DFT results

* PdCo [R-3m]: DFT-PBE DOS near E_F (about ±0.4 eV) 1.138 states/eV per atom, near-E_F spin polarization -71.40 %, largest single-site spin moment (m_max) 1.919 μB [experiment: PdCo (phase not stated): ordered moment 1.97 μB (for Co, neutron diffraction)]
* (100)-oriented Ru2ThGe2 surface [I4/mmm], thickness t = 8.5 Å: CHGNet 0.3.0 (machine-learned potential) surface energy 0.9 J m⁻²
* aluminium antimonide (AlSb), (110) surface plane, thickness t = 13.1 Å: RPBE ionisation energy 4.9 eV [experiment: ionisation energy 5.22 eV ((110) face)]
* LiNaN2O6 [R-3]: DFT-PBE K_0 32 GPa
* indium(III) nitride (InN), (10-10)-oriented slab, t ≈ 12 Å, outermost In atoms replaced with Ga: DFT (LDA) E_vac − E_CBM 5.4 eV
* CuAu-ordered GaAlN2, substitutional carbon on the nitrogen site, sublattice concentration 1/16: DFT (LDA) lattice parameter a 3.127 Å, cell parameter along the c axis 4.412 Å, mean distance between the dopant and its 4 nearest neighbours 1.939 Å, atomic volume change ΔΩ/Ω_0 0.933 %
* CdSn2Te3 [P-3m1], (10-10) surface, 11.6 Å film: PET-OMat-S (machine-learned potential) surface energy 0.2 J m⁻²
* Sn4Au [C2/c]: DFT (r2SCAN) lattice parameter a 6.585 Å, cell parameter along the b axis 11.92 Å, cell parameter along the c axis 6.486 Å
* NiMnCl2I2 [Cm], ultrathin sheet, layer count 2: DFT (LDA) magnetic moment per atom 1.1 Bohr magnetons per atom
* (11-20)-oriented FeLiSSe surface [P3m1], thickness t = 3.5 Å: DFT-PBEsol (remark: doubtful) vacuum work function 4.7 eV
* Pb2SSe [R-3m]: hybrid DFT (HSE06) calculated lowest direct bandgap 0.719 eV [experiment: PbS0.5Se0.5 (alloy, Fm-3m): band gap 0.33 eV (300 K)]
* niobium mononitride (NbN) [I41md], (110) surface plane, thickness t = 4.1 Å: BLYP (remark: doubtful: it includes the strain energy of another functional's geometry) surface energy 2.1 J m⁻²
* AlInSb2 [P-4m2], substitutional germanium on the antimony site, sublattice concentration 1/16: DFT (r2SCAN) lattice parameter a 4.472 Å, cell parameter along the c axis 6.355 Å, mean distance between the dopant and its 4 nearest neighbours 2.557 Å, atomic volume change ΔΩ/Ω_0 -1.361 %
* LaYNb2O8 [C2]: DFT-PBEsol orientationally averaged effective hole mass (harmonic average) 1.788 m₀, shear modulus (VRH average) 59.85 GPa, Young's modulus E in the Hill approximation 157.3 GPa, max. Γ phonon freq. (computed cell) 791.8 cm-1, enthalpy of mixing ΔH_mix from the C2/c end members LaNbO4 and YNbO4 11.54 meV/atom, Poisson's ratio (Voigt–Reuss–Hill average) 0.314
* Al3ScN4 [Pm-3m], substitutional oxygen on the nitrogen site (next to 6 Al), O doping level: 12.5%: vdW-DF-C09 calculated largest eigenvalue gap in the neighborhood of the Fermi level 1.859 eV, calculated HOMO-LUMO gap 0.000 eV
* Dy2TaNbO8 [P2]: hybrid DFT (HSE06) largest single-site spin moment (m_max) 4.938 μB
* GeSi3 [R3m], (11-20) surface, 11.6 Å film, hydrogen-capped: HSE06@PBE E_vac − E_CBM 3.3 eV
* Zr3STe5 [P3m1], substitutional selenium on the tellurium site (site 4 of 5), sublattice concentration 1/20: PBE+D3(BJ) lattice parameter a 3.829 Å, cell parameter along the c axis 19.29 Å, mean distance between the dopant and its 3 nearest neighbours 2.678 Å, atomic volume change ΔΩ/Ω_0 -0.435 %
* NbTaLi2O6 [Fm-3m]: DFT-PBEsol mean atomic volume 12 Å³/atom
* Hg3CdSe2Te2 [Cmm2], substitutional antimony on the tellurium site, sublattice concentration 1/8: DFT-PBE lattice parameter a 9.097 Å, cell parameter along the b axis 9.094 Å, cell parameter along the c axis 6.480 Å, mean distance between the dopant and its 4 nearest neighbours 2.767 Å, atomic volume change ΔΩ/Ω_0 -0.287 %
* (110)-oriented CdCa3O4 surface [P4/mmm], thickness t = 9.5 Å: DFT-PBEsol E_vac − E_CBM 2.3 eV
* iron hemiboride (Fe2B) [I4/mcm], neutral boron-on-iron antisite, cell size N_atoms = 24: DFT-PBEsol DOS near E_F (about ±0.4 eV) 0.872 states/eV per atom, near-E_F spin polarization -9.38 %, net spin magnetization integrated over the cell 22.73 μB, largest single-site spin moment (m_max) 1.672 μB
* antimony(III) sulfide (Sb2S3), substitutional iodine on the sulfur site (6-fold site) in a sheet, biaxial strain ε_∥ = -0.5%, I doping level 16.7%: DFT-PBEsol (remark: doubtful) net spin magnetization integrated over the cell 0.214 μB, largest single-site spin moment (m_max) 0.049 μB
* InGaYN3 [Cm]: revPBE enthalpy of formation -0.6 eV/atom